Calculated properties

| crystal | space group | case | observed | functional | remark | result |
|---|---|---|---|---|---|---|
| tetragonal Ti$_{2}$NbTe$_{2}$ | I4/mmm | on the lattice of Hf2NbTe2 | - | r2SCAN+D3(BJ) | without LO-TO splitting | highest zone-center phonon frequency 252 cm-1 |
| L12 PtNi$_{3}$ | Pm$\bar{3}$m | +2% biaxial strain in the (110) plane, other dimensions held | - | MGGAC | - | density of states within about 0.2 eV of the Fermi level 1.170 states/eV per atom; mean Fermi velocity 2.824 10⁵ m/s; spin polarisation near the Fermi level -73.31 %; largest spin moment on one atom 0.917 μB |
| tetragonal Ir$_{3}$NiSi$_{2}$ | P$\bar{4}$m2 | - | - | PET-OMat-S (machine-learned potential) | - | lowest optical phonon at the zone centre (negative if imaginary) 97.15 cm⁻¹ |
| AlGaSi2O6 | P31m | - | - | DFT (PBEsol) | - | static dielectric constant 7.8 |
| tetragonal CsNaLiTaS$_{4}$ | I$\bar{4}$ | at 4 GPa | - | DFT (r2SCAN) | - | lowest optical phonon at the zone centre (negative if imaginary) 48.71 cm⁻¹; mean electronic relative permittivity 4.200; long-wavelength refractive index (mean over directions) 2.050; birefringence (extraordinary less ordinary index) 0.038 |
| Rb4H4TeSSe2 | Cm | in the unit cell of Cs4H4TeSSe2 | - | optPBE-vdW | - | calculated smallest direct gap 2.358 eV |
| tetragonal Ti$_{2}$MoAu | P4/mmm | - | - | AM05 | - | formation energy -0.36 eV/atom |
| cubic NbFe$_{2}$In | Fm$\bar{3}$m | +2% biaxial strain in the (110) plane | - | DFT (PBEsol) | - | lowest optical phonon at the zone centre (negative if imaginary) 172.6 cm⁻¹ |
| LiZnPO4 | I-4 | - | - | DFT (r2SCAN) | - | formation energy -2.32 eV/atom |
| tetragonal In$_{2}$Ga$_{2}$AlAs$_{5}$ | I$\bar{4}$m2 | - | - | PET-OMat-S (machine-learned potential) | - | lowest optical phonon at the zone centre (negative if imaginary) 46.10 cm⁻¹ |
| CdRbSbBr5Cl | P1, No. 1 | - | - | DD-RSH-CAM | - | calculated band gap 4.99 eV |
| rhombohedral indium monosulfide | R3m | - | InS (Pnnm): volume 23.29 Å³/atom (diffraction) | r2SCAN+D3(BJ) | - | volume 26.4 Å³/atom |
| rhombohedral B$_{5}$P$_{3}$Sb$_{2}$ | R3m | +3% biaxial strain in the (0001) plane | - | DFT (r2SCAN) | - | lowest optical phonon at the zone centre (negative if imaginary) 83.99 cm⁻¹ |
| MgPb2SSe2 | Cmc21 | - | - | PET-MAD-S 1.6 (machine-learned potential) | - | bulk modulus 28 GPa |
| orthorhombic zinc metagermanate | Amm2 | +1.6% uniaxial strain along [010] | - | r2SCANh | - | calculated smallest direct gap 3.005 eV |
| rhombohedral Pb$_{3}$CdSe$_{2}$Te$_{2}$ | R3m | - | - | hybrid DFT (HSE06) | - | calculated band gap 1.01 eV |
| tetragonal Mg$_{2}$Sc$_{2}$Ni | I4/mmm | +1% biaxial strain in the (001) plane | - | DFT (r2SCAN) | - | volume 20.2 Å³/atom |
| monoclinic Zn$_{3}$CdSTe$_{3}$ | Cm | - | - | DFT (PBEsol) | - | bulk modulus 53 GPa |
| orthorhombic Al$_{3}$P$_{2}$As | C222 | at 3 GPa | - | hybrid DFT (HSE06) | - | calculated band gap 1.97 eV |
| orthorhombic ordered Sc$_{0.6}$Al$_{0.4}$N | Immm | - | - | PET-OMAD-S (machine-learned potential) | - | bulk modulus 218 GPa |
| PtAg2Cu3 | P2/m | on the lattice of NiAg2Cu3 | - | DFT (r2SCAN) | without LO-TO splitting | highest zone-center phonon frequency 258 cm-1 |
| Ag3Au5 | Amm2 | - | - | DFT (PBEsol) | - | longitudinal speed of sound in a polycrystal 3.541 km/s; transverse speed of sound in a polycrystal 1.544 km/s; elastic Debye temperature 202.5 K |
| MoCo | Pmma | - | - | DFT (r2SCAN) | - | volume 12.6 Å³/atom |
| orthorhombic VWO$_{5}$ | Amm2 | - | - | optB88-vdW | - | net magnetic moment 0.12 μB/atom |
| RbK5P2 | P3m1 | -0.75% biaxial strain in the (0001) plane | - | Hartree-Fock | - | lowest optical phonon at the zone centre (negative if imaginary) 50.90 cm⁻¹ |
| tetragonal YCuOSe | P4/nmm | at 10 GPa | - | DFT-LDA | - | static dielectric constant 15.3 |
| hexagonal InGaAlP$_{3}$ | P6$_{3}$mc | - | - | hybrid DFT (HSE06) | - | calculated smallest direct gap 1.909 eV |
| cubic BaRaCaSeO$_{6}$ | F$\bar{4}$3m | on the lattice of BaRaCaTeO6 | - | hybrid DFT (HSE06) | - | calculated band gap 3.53 eV |
| hexagonal ScNi$_{3}$B$_{2}$ | P6/mmm | - | - | MS-B86bl | - | calculated band gap 0.00 eV |
| orthorhombic Ba$_{3}$Sn$_{2}$O$_{7}$ | Cmmm | - | - | DFT (PBEsol) | - | static dielectric constant 27.1 |
| tetragonal PtSiP$_{2}$ | P$\bar{4}$m2 | - | - | revTPSS | - | density of states within about 0.2 eV of the Fermi level 0.264 states/eV per atom; mean Fermi velocity 6.151 10⁵ m/s |
| orthorhombic NaPS$_{3}$ | Immm | - | - | DFT (PBEsol) | - | volume 23.6 Å³/atom |